DFT results

Measurements on MgGeN2 (Pna21) find a band gap of 4.28 eV (film, optical transmittance). We ran LDA on the (11-20) surface plane of MgGeN2 (magnesium germanium nitride) (P3m1, #156) (t_film = 9.6 Å) and found that its theoretical band gap is 0.8 eV. We ran PW91 on a neutral Sn-on-Si antisite (site 1 of 5) in Sn2Ge5Si5 (P1) (36-atom cell, from the pure elements) (remark: doubtful: it includes the strain energy of another functional's geometry) and found that its defect formation energy is 0.2 eV. Experimentally, Sb (R-3m) has a work function of 4.7 eV. When the (10-11) surface of rhombohedral Sb (R-3m) (14.4 Å film) is calculated with optB86b-vdW, the work function is 4.7 eV. We ran PBEsol on AlInPAs (Cm, #8) (remark: doubtful) and found that its static permittivity is 13. We ran PBE on a (11-20)-oriented WVN2 surface (P-6m2, #187) (t_film = 4.2 Å) and found that its mean distance to the nearest neighbour is 2.016 Å, its distance between the film's outermost nuclei is 2.645 Å and its shortest distance between two atoms is 1.974 Å. We ran PBEsol on Al2GaScO6 (R3, #146) and found that its lattice constant a is 4.987 Å and its lattice constant c is 13.35 Å. We ran revTPSS on a neutral magnesium-on-tin antisite (MgSn) in C15b SnCu4Mg (24 atoms/cell) and found that its density of states within about 0.4 eV of the Fermi level is 0.332 states/eV per atom. We ran r2SCAN on the (11-20) surface plane of RbAsF6 (rubidium hexafluoroarsenate) (R-3, #148) (t_film = 3.8 Å) and found that its surface energy is 0.1 J/m². When Sn substituting for Ti in HfZrTiN3 (P3m1) (under +3% of biaxial strain in the (0001) plane, 1 in 4) is calculated with LDA, the density of states within about 0.4 eV of the Fermi level is 0.364 states/eV per atom. Experiment gives bulk MgSiO3 (enstatite, Pbca) a band gap of 8.8 eV (300 K, normal-incidence specular reflectance). We ran PBE+D3(BJ) on the (100) surface plane of MgSiO3 (magnesium metasilicate) (C2/m, #12) (t_film = 20.8 Å) and found that its theoretical band gap is 3.1 eV. When a (010)-oriented orthorhombic CV2 surface (t_film = 11.4 Å) is calculated with LDA (remark: doubtful: it includes the strain energy of another functional's geometry), the surface energy is 3.9 J/m². When Si2P2O (Cmc21, #36) is calculated with PBE, the static permittivity is 10. We ran r2SCAN on niobium substituting for tantalum (NbTa) in TaCs2Cl6 (Fm-3m, #225) (site fraction 1/4) and found that its lattice constant a is 10.36 Å, its mean distance from the doped site to its 6 nearest neighbours is 2.443 Å and its change in volume per atom is 0.102 %. We ran PBE on a (100)-oriented Hg5Se2Te3 surface (C2, #5) (t_film = 15.4 Å) and found that its ionization potential is 5.4 eV. When Sn2NiFe (P6/mmm, #191) is calculated with PBE, the energy of formation is -0.1 eV per atom. Experimentally, undoped HfO2 (phase not stated) has a band gap of 5.6 eV. When a neutral native oxygen interstitial (O_i) in HfO2 (hafnium oxide) (Pbca, #61) (24 atoms/cell) is calculated with HSE06@PBE, the theoretical widest gap near the Fermi level is 6.144 eV and the theoretical gap between filled and empty levels is 6.144 eV. Measurements on bulk In2O3 (corundum type, R-3c) find a band gap of 3.0 eV (approximate). We ran revPBE on the (0001) surface of corundum-type In2O3 (R-3c) (12.1 Å film) and found that its theoretical band gap is 1.4 eV. We ran PET-MAD-S 1.6 (machine-learned potential) on In2ScLa3 (P-3m1, #164) and found that its energy of formation is -0.5 eV per atom. We ran LDA on SnTiSe4 (P2/m, #10) and found that its lowest optical phonon at the zone centre (negative if imaginary) is 51.83 cm⁻¹. Experimentally, Zr (P6/mmm) has a = 5.036, c = 3.109 Å (ω, 298 K, metastable, recovered from high pressure) and a density of 6.59 g/cm³ (ω). When ω-zirconium is calculated with r2SCAN, the lattice constant a is 5.038 Å, the lattice constant c is 3.159 Å, the density is 6.546 g/cm³, the mean distance to the nearest neighbour is 2.992 Å and the shortest distance between two atoms is 2.908 Å. We ran PBEsol+D3(BJ) on Li4Mg4As3P (P-43m) and found that its hole mass (harmonic mean over directions) is 0.299 m_e. We ran MACE-MPA-0 (machine-learned potential) on GaInScZr3 (P3m1, #156) and found that its shear modulus (Hill average) is 45.88 GPa, its Young's modulus (Hill average) is 118.2 GPa, its highest zone-centre vibration of the computed cell is 211.5 cm⁻¹ and its energy of mixing from Sc4InGa and Zr4InGa in the P-6m2 structure is 25.72 meV/atom. When a neutral lithium vacancy defect (VLi) (2-fold site) in Li6O2ClBr (P4/mmm, #123) (30-atom supercell, elemental reference states) is calculated with AM05, the defect formation energy is 3.9 eV. When Cd4HgZn3Te8 (C2, #5) is calculated with PBEsol+D3(BJ) (remark: doubtful: it includes the strain energy of another functional's geometry), the energy of mixing from ZnCdTe2 and HgCdTe2 in the I-42d structure is 2.550 meV/atom.